Simulation summary

| Crystal | Symmetry | Case | Theory | Remark | Result | measured |
|---|---|---|---|---|---|---|
| MgPbP2 | I-42d | - | HSE06 | - | electron effective mass m* 0.11 mₑ | - |
| VAu2 | Cmcm | - | r2SCAN | - | mean density of states in a window of roughly ±0.4 eV centred on EF 0.591 states/eV per atom; max. atomic spin moment ms 2.143 μ_B | - |
| Sn3U | P4/mmm, #123 | ε_biax = +3% in the (110) plane | HSE06 | doubtful: the result may have an error that comes from the set-up or the analysis | max. atomic spin moment ms 2.548 μ_B | - |
| Li2BaGeSSe3 | P1, #1 | - | r2SCAN | - | calculated min. direct gap 1.914 eV | - |
| InMoTiC | P6_3mc, #186 | - | rev-vdW-DF2 | doubtful: it includes the strain energy of another functional's geometry | enthalpy of formation -0.45 eV per atom | - |
| Re3SnS4Te4 | R3m | - | PBEsol | - | mean density of states in a window of roughly ±0.4 eV centred on EF 0.406 states/eV per atom | - |
| Heusler MnPd2Sb | Fm-3m | - | WC | - | mean density of states in a window of roughly ±0.2 eV centred on EF 0.388 states/eV per atom; average electron speed at the Fermi level 5.744 10⁵ m/s; spin polarization around the Fermi energy -11.60 %; max. atomic spin moment ms 3.974 μ_B | ordered moment = 4.4 μB (for Mn, magnetic and neutron diffraction study) |
| GeSiO4 | P-42_1m, #113 | ε_biax = +1.6% in the (001) plane | r2SCAN | - | cell parameter a 4.364 Å; lattice parameter c 5.514 Å; ρ 5.209 g/cm³; average nearest-neighbor distance 1.787 Å; shortest center-to-vertex distance in the O coordination polyhedron 1.771 Å; longest O bond length in the first coordination shell 1.924 Å | - |
| C8H14O6S2 | P-1, #2 | - | HSE06+BSE | - | binding energy of the lowest Q = 0 exciton 3.281 eV; energy of the first bright exciton 4.125 eV; real part of the complex refractive index at 589 nm with excitonic effects 1.737 | - |
| PtYSiGe | Cm, #8 | - | PBEsol | - | enthalpy of formation -0.95 eV per atom | - |
| Zn3HgSSe3 | Cm, #8 | ε_biax = +1.2% in the (001) plane | Stillinger-Weber (force field) | - | E(ε) − E(0) 2.127 meV per atom; average in-plane stress (tensile positive) 1.212 GPa | - |
| Pd5ScSb | P4/mmm, #123 | - | MS-PBEl | - | calculated energy gap 0.00 eV | - |
| HgCdBeSe3 | P3m1, #156 | under biaxial strain of +1% in the (0001) plane, other dimensions fixed | ωB97X | - | calculated min. direct gap 5.553 eV | - |
| Tl4Hg2SeO | P2/m, #10 | - | r2SCAN | doubtful: it relaxed to a cell whose proportions differ from the given one's by over 8% | bulk modulus K 16 GPa | - |
| Au2Pt9Mn | P4/mmm, #123 | ε_biax = +0.75% in the (100) plane | PBEsol+DMFT | - | largest lasting magnetic moment of any d shell in the paramagnetic regime 4.026 μ_B; max. instantaneous d moment 4.127 μ_B | - |
| C2H4S2 | Pna2_1, #33 | P = 1.5 GPa | r2SCAN+D4 | - | calculated min. direct gap 2.280 eV | - |
| Al5CuCo4 | R-3m, #166 | ε_biax = +2% in the (0001) plane | v2-sregTM | - | mean density of states in a window of roughly ±0.2 eV centred on EF 0.614 states/eV per atom | - |
| GaPd8Fe2 | C2/m, #12 | - | r2SCAN | doubtful: it includes the strain energy of another functional's geometry | enthalpy of formation -0.26 eV per atom | - |
| V2U | Fd-3m, #227 | under uniaxial strain of +4.5% in the [001] direction | MACE-MPA-0 (machine-learned potential) | - | E(ε) − E(0) 5.191 meV per atom; σ_uniaxial (tensile > 0) 2.106 GPa | - |
| InBa2P2 | Cmc2_1, #36 | - | SevenNet-0 (machine-learned potential) | doubtful: it relaxed to a cell whose proportions differ from the given one's by over 8% | volume per atom 32.2 A^3/atom | - |
| Cd4Sb2S | I4/mmm, #139 | - | r2SCAN+D3(BJ)-ATM+SOC | - | mean density of states in a window of roughly ±0.2 eV centred on EF 0.323 states/eV per atom | - |
| Ba6Mo3O14 | P3 | - | LDA | doubtful: it includes the strain energy of another functional's geometry | enthalpy of formation -2.89 eV per atom | - |
| H4CuO2Cl2 | Pmna, #53 | P = 2.5 GPa | rev-vdW-DF2 | - | reciprocal of the direction-averaged inverse hole effective mass 1.223 mₑ; max. atomic spin moment ms 0.587 μ_B | - |
| InCu6Ge | P4/mmm, #123 | - | LDA | doubtful: it includes the strain energy of another functional's geometry | enthalpy of formation 0.01 eV per atom | - |